AgLi3 (Fm-3m, #225); DFT-PBEsol; single-crystal elastic constant C44: 21.68 GPa; Hill-averaged Poisson ratio: 0.367
Ga3Al3As4P2 (Cm, #8); PET-OMAD-S+D3(BJ) (machine-learned potential); compression modulus: 76 GPa
AlIn5P6 (P3m1, #156); PET-OMat-S (machine-learned potential); volume per atom: 25.4 Å³ per atom
Ru2Eu3Ge3 (Cmcm, #63); PBE+U; length of lattice vector a: 4.451 Å; cell length b: 11.29 Å; c: 14.54 Å
GaAlPAs (Pmc21, #26), [001]–[010] shear strain: +3.6%; DFT-PBEsol; electron effective mass: 0.23 m_0
Pd2Si (dipalladium silicide) (P-62m, #189); DFT (LDA); volume per atom: 13.6 Å³ per atom [experimental value: volume 13.94 Å³/atom (diffraction)]
double perovskite tricalcium tungstate; DFT-PBE; volume per atom: 13.2 Å³ per atom [experimental value: volume 12.91 Å³/atom (diffraction)]
MoTa2C3 (C2/m, #12), +1.5% strain along [001], no Poisson relaxation; DFT-r2SCAN; density of states N(E) averaged over approximately EF ± 0.4 eV: 0.391 states/eV per atom; energy difference ΔE with respect to the unstrained lattice: 4.283 meV per atom; uniaxial stress (tension positive): 8.478 GPa
TiZrBa2O6 (Fm-3m, #225), +1.5% strain along [110], no Poisson relaxation; DFT-PBE (remark: doubtful: the result may have an error that comes from the set-up or the analysis); electron effective mass: 0.61 m_0
Ge4SSe3 (Pm, #6), -1% uniaxial strain parallel to [100]; PBEsol0; calculated direct gap Eg,dir: 2.171 eV
SiSn (Cm, #8), -3% uniaxial strain parallel to [010]; DFT-PBEsol; length of lattice vector a: 14.04 Å; cell length b: 4.069 Å; c: 6.079 Å; mass per unit volume: 4.652 g cm⁻³; ⟨dNN⟩: 2.474 Å; shortest Si nearest-neighbour distance: 2.346 Å
Mo3TaS5Se3 (Pm, #6), -1.5% uniaxial strain parallel to [001]; DFT-r2SCAN; density of states N(E) averaged over approximately EF ± 0.4 eV: 0.214 states/eV per atom